{"formula": "tin(II) oxide", "case": "2D sheet, biaxially strained in plane by +1%", "xc": "DFT-PBEsol", "energy relative to the unstrained structure [meV per atom]": 1.654, "mean in-plane 2D stress (positive = tensile) [N/m]": 0.755}
{"formula": "RuCoNi₂Si₈", "sg": "Cm, no. 8", "xc": "DFT-PBE", "density of states N(E) averaged over approximately EF ± 0.4 eV [states/eV per atom]": 0.272}
{"formula": "CeTi₂Ga₂Sb", "sg": "P4mm, no. 99", "case": "at 2 gigapascals", "xc": "DFT-PBE", "a-axis length [Å]": 4.054, "lattice parameter c [Å]": 7.664, "crystallographic density Dx [g/cm^3]": 6.554, "average distance from each atom to its closest neighbor [Å]": 2.765, "minimum first-shell coordination distance d_min of Sb [Å]": 2.907, "longest Sb bond length in the first coordination shell [Å]": 3.096}
{"formula": "GeSi₂O₆", "sg": "C222, no. 21", "case": "-1.5% isotropic strain within the (001) plane", "xc": "DFT-PBEsol", "electron band mass [m_0]": 0.66}
{"formula": "Zr₃O", "sg": "R-3c, no. 167", "xc": "DFT-PBE", "density of states N(E) averaged over approximately EF ± 0.2 eV [states/eV per atom]": 0.444}
{"formula": "GeZrO3", "sg": "Amm2", "xc": "PW91", "hole effective mass (harmonic mean over directions) [m_0]": 0.870}
{"formula": "orthorhombic ZnSiN2", "sg": "Pna21", "xc": "DFT-PBEsol", "average volume per atom [A^3/atom]": 10.3}
{"formula": "TaNbCo₄", "sg": "P-6m2, no. 187", "case": "spin-paired calculation", "xc": "revPBE", "remark": "doubtful: it includes the strain energy of another functional's geometry", "total energy with respect to the ferromagnetically initialised solution [meV per Co atom]": 2.85}
{"formula": "L10 NiCu", "sg": "P4/mmm", "case": "+4.5% biaxial strain in the (100) plane", "xc": "DFT-PBE", "remark": "without LO-TO splitting", "highest-frequency Γ mode without LO–TO splitting [1/cm]": 226}
{"formula": "Al₄TeSe₂S", "sg": "P3m1, no. 156", "xc": "PBE+D3(BJ)", "lowest optical phonon frequency at Γ (imaginary shown as negative) [1/cm]": 22.81, "ε∞ (isotropic average)": 7.152, "n∞ (orientational average)": 2.674}
{"formula": "Ba₂SrIrO₆", "sg": "Fm-3m, no. 225", "case": "-1% [001] uniaxial strain", "xc": "PET-OMat-S (machine-learned potential)", "remark": "not the ground state", "average volume per atom [A^3/atom]": 16.2, "lab value": "unstrained Ba2SrIrO6 (R-3m): volume = 15.63 Å³/atom (298 K, diffraction)"}
{"formula": "ScHf₅", "sg": "P-62m, no. 189", "xc": "DFT-PBE", "average volume per atom [A^3/atom]": 22.6}
{"formula": "NiAs-type platinum monobismuthide", "sg": "P6₃/mmc, no. 194", "xc": "SCAN", "average electron speed at the Fermi level [10⁵ m/s]": 9.366}
{"formula": "Li2CrO2F", "sg": "C2/m", "xc": "PBE+U", "a-axis length [Å]": 5.061, "b lattice parameter [Å]": 2.953, "lattice parameter c [Å]": 14.39, "lattice parameter β (conventional cell) [degrees]": 90.30}
{"formula": "YIn3N4", "sg": "Cmmm", "case": "+1.5% biaxial strain in the (100) plane, other dimensions held", "xc": "MACE-MPA-0 (machine-learned potential)", "energy relative to the unstrained structure [meV per atom]": 6.757, "mean in-plane normal stress in the tension-positive convention [GPa]": 5.206}
{"formula": "C₅Si", "sg": "P3m1, no. 156", "case": "+1.5% isotropic strain within the (0001) plane", "xc": "non-SCC DFTB+LJ (tight binding)", "electron band mass [m_0]": 0.57}
{"formula": "YScAlInN₄", "sg": "Cm, no. 8", "case": "-2.4% [001] uniaxial strain", "xc": "DFT-r2SCAN", "electron band mass [m_0]": 0.46}
{"formula": "TiRuCN", "sg": "R3m", "xc": "DFT-PBE", "density of states N(E) averaged over approximately EF ± 0.2 eV [states/eV per atom]": 0.667, "average electron speed at the Fermi level [10⁵ m/s]": 2.443}
{"formula": "CuSiSb₂", "sg": "P4/mmm, no. 123", "case": "at 2 gigapascals", "xc": "PET-OMAD-S (machine-learned potential)", "average volume per atom [A^3/atom]": 19.0}
{"formula": "Sc3AlN4", "sg": "C2/m", "xc": "PBE0", "calculated lowest direct band-gap energy E_dir [eV]": 3.133}
{"formula": "AlB2N3", "sg": "Cmc21", "case": "at 8 GPa", "xc": "DFT-PBE", "calculated band gap Eg [eV]": 4.08}
{"formula": "HfZr₂O₆", "sg": "C2, no. 5", "case": "-1.2% [100] uniaxial strain", "xc": "DFT-PBE", "electron band mass [m_0]": 0.64}
{"formula": "PbSnO₂", "case": "2D sheet, biaxially strained in plane by +4%", "xc": "LAK", "remark": "doubtful: the cell isn't fully relaxed", "electron affinity χ [eV]": 3.39}
{"formula": "V₂TaNbO₈", "sg": "Immm, no. 71", "case": "+1.6% [001] uniaxial strain", "xc": "DFT-PBE", "magnetic moment per atom [μB per atom]": 0.33}